Computed values

## RuNb2O6 [P4_2/mnm, tetragonal]
DFT (r2SCAN) results
net spin moment: 0.0 μB/atom

## LiCa6Ni3O12 [C2, monoclinic]
DFT (r2SCAN) results
net spin moment: 0.0 μB/atom

## Fe2NiGa [P4/nmm, tetragonal]
DFT (r2SCAN) results
net spin moment: 1.3 μB/atom
observed: Fe2NiGa (inverse Heusler, Hg2CuTi type, F-43m): saturation moment per atom 1.222 μB (SQUID magnetometry)

## PdGa2O5 [C2/m, monoclinic]
DFT (r2SCAN) results
net spin moment: 0.0 μB/atom

## MoN2 [R3m, rhombohedral]
DFT (r2SCAN) results
net spin moment: 0.0 μB/atom

## (H3O)Fe2O(AsF5)(AsF6)3F2 [C2/m, monoclinic]
HSE06+D3 results
net spin moment: 0.0 μB/atom

## Hf7Co6Cu2Sb8 [Imm2, orthorhombic]
DFT (r2SCAN) results
net spin moment: 0.0 μB/atom

## Cu3P [Cmcm, orthorhombic]
r2SCAN+rVV10 results
net spin moment: 0.0 μB/atom